DFT results

| formula | symmetry | case | observed | method | remark | result |
|---|---|---|---|---|---|---|
| ordered Ta1.5Nb1.5In | I4mm, no. 107 | - | - | DFT-HSE06 | - | formation energy -0.1 eV atom⁻¹ |
| V12CuGe3 | Pmmm, no. 47 | - | - | r2SCAN+D3(BJ) | - | density of states within about 0.4 eV of the Fermi energy 1.197 states/eV per atom |
| Bi3Sb3S2Te7 | P1, no. 1 | isolated sheet, 1 ML | - | r2SCAN+D3(BJ) | - | electron effective mass 0.23 m_e |
| GeSi15 | R3 | Sb substituting for Si (site 5 of 7), 1 in 30 | - | DFT (LDA) | - | density of states within about 0.4 eV of the Fermi energy 0.215 states/eV per atom |
| cubic SrTiO3 | Pm-3m, no. 221 | Zn-on-Ti substitution, 1 of 8 replaced | - | DFT-PBEsol | - | substitutional energy 8.7 eV |
| C49 ZrSi2 | - | Sc-on-Zr substitution, 10% Sc doping | - | DFT-r2SCAN | - | density of states within about 0.4 eV of the Fermi energy 0.212 states/eV per atom |
| Hf2PdCu2 | P4/mbm, no. 127 | - | - | DFT-r2SCAN | - | density of states within about 0.2 eV of the Fermi energy 0.706 states/eV per atom |
| Mg2ZrO4 | C2/m, no. 12 | - | - | MVS | - | hole effective mass mh* harmonically averaged over directions 0.998 m_e |
| Hf2S | P63/mmc, no. 194 | - | - | DFT-PBEsol | - | density of states within about 0.4 eV of the Fermi energy 0.486 states/eV per atom |
| Ga3Al3P4As2 | Pm, no. 6 | Sn-on-As substitution (next to 1 Al and 3 Ga), 1 of 4 replaced | - | DFT-HSE06 | - | calculated maximum bandgap in the neighbourhood of the Fermi energy 0.706 eV; calculated HOMO-LUMO energy gap ΔEHL 0.000 eV |
| RbLi2YCl6 | R-3, no. 148 | neutral native Li interstitial, 40-atom supercell | - | DFT-r2SCAN | - | largest displacement magnitude among host-lattice atoms 0.369 Å |
| Ta4V3Rh | P4/mmm, no. 123 | Mo-on-vanadium substitution (site 3 of 3), 1 of 12 replaced | - | DFT-r2SCAN | - | density of states within about 0.4 eV of the Fermi energy 1.019 states/eV per atom |
| La2Ni3Ga2 | P21/m, no. 11 | Al-on-Ga substitution, 1 of 8 replaced | - | DFT-r2SCAN | - | substitutional energy 0.0 eV |
| MgZrN2 | I41/amd | (110) surface, 11.0 Å film | - | r2SCAN+rVV10 | - | E_vac − E_CBM 2.8 eV |
| MgLa3Al2 | P4/mmm | (110) surface, 7.9 Å film | - | DFT-r2SCAN | - | density of states within about 0.2 eV of the Fermi energy 1.055 states/eV per atom |
| Ga2S2Te | I41md | Re substituting for Ga, 1 in 16 | - | WC | - | calculated HOMO-LUMO energy gap ΔEHL 0.490 eV |
| Mg4La2NiAu | Amm2, no. 38 | - | - | DFT-PBEsol | - | bulk modulus K 57 GPa |
| CaSnO3(11-20) surface | R-3, no. 148 | 8.3-Å-thick slab | - | MACE-MPA-0 (machine-learned potential) | - | E_surf 1.2 J/m^2 |
| α-Ge3N4 | - | Cr-on-Ge substitution (site 2 of 2), 1 of 12 replaced | - | DFT (LDA) | doubtful: it includes the strain energy of another functional's geometry | substitutional energy 0.6 eV |
| BaMn2Sn2 | I4/mmm, no. 139 | neutral He interstitial, 25-atom supercell, referenced to the pure elements | - | PET-OMat-S (machine-learned potential) | - | defect formation energy 7.4 eV |
| La2Pt3Sn | P63/mmc | neutral Pt vacancy (next to 3 Pt), 36-atom cell | - | DFT-PBEsol | - | density of states within about 0.4 eV of the Fermi energy 0.663 states/eV per atom |
| VPd5(100) surface | Cmmm, no. 65 | 7.7-Å-thick slab | - | DFT-r2SCAN | - | E_surf 1.9 J/m^2 |
| Ge2As2Te5 | P-3m1, no. 164 | Ir-on-Ge substitution, 1 of 8 replaced | - | r2SCAN+rVV10 | - | unit-cell parameter a 4.096 Å; c 16.71 Å; average of the 6 shortest interatomic distances from the doping site 2.698 Å; relative variation of the volume per atom -1.555 % |
| Rb2PdP2 | Cmcm, no. 63 | - | - | DFT-PBEsol | - | calculated Eg 1.0 eV |
| Y4AsTe3 | I4/mmm | (100) surface, 6.0 Å film | - | r2SCAN+SOC | - | calculated Eg 0.0 eV |
| TiRhCoSn | F-43m, no. 216 | - | - | DFT-PBEsol | not the ground state | stiffness matrix element C12 178.2 GPa; stiffness matrix element C44 90.84 GPa; maximum local spin moment 1.279 μB; ν_VRH 0.391 |
| NiAuIn4(101) surface | P4/mmm, no. 123 | 7.3-Å-thick slab | - | HSE12 | - | WF 4.1 eV |
| BeTe | F-43m, no. 216 | Pt-on-Be substitution, 1 of 16 replaced | undoped BeTe (zincblende, F-43m): band gap 2.7 eV | DFT-HSE06 | doubtful: the run may have ended in a false, metastable or unconverged electronic or spin state | calculated maximum bandgap in the neighbourhood of the Fermi energy 1.946 eV; calculated HOMO-LUMO energy gap ΔEHL 0.000 eV |
| Co2PtNiAl2 | P4mm, no. 99 | - | - | MACE-MPA-0 (machine-learned potential) | without LO-TO splitting | maximum zone-center phonon frequency (no LO-TO splitting) 309 cm^-1 |
| PbZrO3(110) surface | P21/c, no. 14 | 8.7-Å-thick slab | - | r2SCAN+rVV10 | - | E_vac − E_CBM 2.7 eV |
| TaMoS3Se | R3m, no. 160 | - | - | vdW-DF-C09 | doubtful: the cells may differ in a second way, such as a distortion that only some of them made, so their differences needn't come from the stated change | density of states within about 0.4 eV of the Fermi energy 0.370 states/eV per atom |
| ordered Ge1.5Si2.5C3 | P1, no. 1 | N-on-C substitution (site 6 of 6), 1 of 12 replaced | - | MACE-MPA-0 (machine-learned potential) | - | substitutional energy -0.9 eV |